Simulation summary

Calculations on BaGa2SiSe6 (P1) with HSE06 yield a calculated direct band gap of 3.29 eV, a ρ of 4.76 g/cm³ and an energy relative to the most stable decomposition products of 16 meV per atom. In experiments on BaGa2SiSe6 (alloy, R3), the band gap is 2.88 eV. In experiments on BaGa2SiSe6 (trigonal, R3), the density is 4.984 g/cm³ (X-ray density).

Calculations on monoclinic SnIrTe (P21/c, monoclinic) with HSE06 yield a calculated direct band gap of 1.19 eV.

Calculations on monoclinic Na3SbO4 (P2/c, monoclinic) with HSE06 yield a calculated direct band gap of 4.15 eV and a calculated E_gap with SO coupling of 4.16 eV.

With HSE06, we obtain for CuVAs2S6 (P1) a calculated direct band gap of 1.76 eV.

Calculations on monoclinic Ca3Si2As4 (P21/c, monoclinic) with HSE06 yield a calculated direct band gap of 1.43 eV.

Calculations on tetragonal Mg2HgZnS4 (I-42m, tetragonal) with HSE06 yield a calculated direct band gap of 2.83 eV.

With r2SCAN, we obtain for Gd3BiO3 (C2/m) a calculated direct band gap of 0.68 eV.

With HSE06, we obtain for cubic Pt2Sc2O7 (Fd-3m, cubic) a calculated direct band gap of 4.06 eV.

With HSE06, we obtain for Li2BaSe2 (I4/mmm) a calculated direct band gap of 2.59 eV and a calculated E_gap with SO coupling of 2.51 eV.

With HSE06, we obtain for BaMg2N2 (P-3m1) a calculated direct band gap of 2.28 eV.

With HSE06, we obtain for monoclinic Ca5P8 (C2/m, monoclinic) a calculated direct band gap of 1.89 eV.

With HSE06, we obtain for LiSiB (P63mc) a calculated direct band gap of 2.04 eV.